DFT results

compound, symmetry, system, theory, remark, result, lab value
Na2Fe2F7, Imm2, -, r2SCAN, -, largest spin moment on one atom 4.150 μB, -
MnCoV2O6, "R3, No. 146", -, PBE+U, -, magnetic moment 1.00 μB/atom, -
ordered Mg0.2Cd0.2Zn0.6S, "R3m, No. 160", -, MACE-MPA-0+D3(BJ) (machine-learned potential), -, volume 21.1 Å³/atom, -
Pt2Hg3Sn, R3m, -, PBE, -, formation energy -0.09 eV/atom, -
Ga2AlPAs2, "P3m1, No. 156", "(0001) biaxial strain, ε∥ = +1%, ε⊥ = 0", GFN1-xTB (tight binding), -, "energy relative to the unstrained cell 1.824 meV/atom; mean in-plane stress, positive in tension 1.337 GPa", -
SbAlN2, "Cm, No. 8", -, optB88-vdW, -, computed smallest direct gap 1.353 eV, -
TiMo4, R-3m, at 2 GPa, PW91, -, density of states within about 0.2 eV of the Fermi level 0.900 states/eV per atom, -
YIn2Al2N5, Cm, +1% uniaxial strain along [010], PBE, -, electron effective mass 0.22 m_e, -
Bi3SbTe6, -, "atomically thin sheet, uniaxial strain of +0.5% parallel to the shortest primitive vector", r2SCAN, -, transverse strain in the plane -0.090 %, -
TiIrGe2, Pmn21, -, SCAN, doubtful: it includes the strain energy of another functional's geometry, formation energy -0.53 eV/atom, -
TiCo, P4/nmm, -, PBEsol, -, density of states at the Fermi level 1.046 states/eV per atom; mean Fermi velocity 2.058 10⁵ m/s; spin polarisation near the Fermi level -17.62 %; largest spin moment on one atom 1.037 μB, -
V6GaGe, "Pm-3, No. 200", (001) in-plane biaxial strain of +2%, PBEsol, -, density 6.910 g/cm³; mean distance to the nearest neighbour 2.389 Å; shortest distance from Ga to its first shell of neighbours 2.633 Å; longest distance from Ga to its first shell of neighbours 2.682 Å; strain normal to the (001) plane -2.212 %, -
Y3Al2InN6, "P31m, No. 157", -, PBEsol, -, electron effective mass 0.23 m_e, -
ScGa3Al2N6, "P3m1, No. 156", -, PET-MAD-S 1.6 (machine-learned potential), -, volume 11.5 Å³/atom, -
NbWCo6, P-6m2, spins alternating (0001) planes, r2SCAN, -, magnetic moment 0.01 μB/atom, -
Rb2MoO4, C2/m, -, PBEsol, doubtful, electron effective mass 1.90 m_e, -
Sr5V2CrO10, Cm, -, PBE+U, -, magnetic moment 0.00 μB/atom, -
lead(II) selenide (PbSe), -, atomically thin sheet, HSEsol, -, electron affinity 3.20 eV, -
InGa3AlSb5, Imm2, -1.2% biaxial strain in the (001) plane, PBE, -, volume 30.9 Å³/atom, -
MnIn2TiO6, "P-6m2, No. 187", -, PET-OMat-S (machine-learned potential), -, lowest optical phonon at the zone centre (negative if imaginary) 69.63 cm⁻¹, -
PbZnSSe, "P4/mmm, No. 123", -, r2SCAN, -, volume 23.1 Å³/atom, -
Cs2FBr, "P4/mmm, No. 123", -, PET-MAD-S 1.6 (machine-learned potential), -, lowest optical phonon at the zone centre (negative if imaginary) 24.06 cm⁻¹, -
Mn2Re2O7, "Fd-3m, No. 227", -, PET-OMat-S (machine-learned potential), -, volume 12.1 Å³/atom, -
WCrO6, "P2_1/m, No. 11", -, rev-vdW-DF2, -, hole mass (harmonic mean over directions) 1.724 m_e, -
ordered Ge0.125Si0.875C, "P3m1, No. 156", -, PET-OMat-S (machine-learned potential), -, formation energy -0.18 eV/atom, -
Ag3Zn3CdSn, "Pmm2, No. 25", (100) in-plane biaxial strain of +1.6%, PBE, -, volume 19.3 Å³/atom, -
rock-salt LiCl, Fm-3m, -, GW (G₀W₀@LDA), -, computed smallest direct gap 9.100 eV, band gap 9.4 eV (NaCl structure)
ordered In0.5Al1.5O3, "R3, No. 146", -, revTPSS, -, volume 9.6 Å³/atom, -
W2Si3C5, "I-4m2, No. 119", -, r2SCAN+rVV10, doubtful: it includes the strain energy of another functional's geometry, formation energy 0.14 eV/atom, -
ordered Zr0.5Ti0.5Si2, "Amm2, No. 38", (001) in-plane biaxial strain of +3%, PET-MAD-S 1.6 (machine-learned potential), -, "energy relative to the unstrained cell 24.02 meV/atom; mean in-plane stress, positive in tension 7.866 GPa", -
Ba3MnNb2O9, P-3m1, -, PBE+U, -, lattice constant a 5.894 Å; lattice constant c 7.247 Å, "a = 5.804, c = 7.133 Å (1.5 K, neutron powder diffraction)"
CoAg2Al5, P-3m1, -, PET-OMat-S (machine-learned potential), -, volume 15.6 Å³/atom, -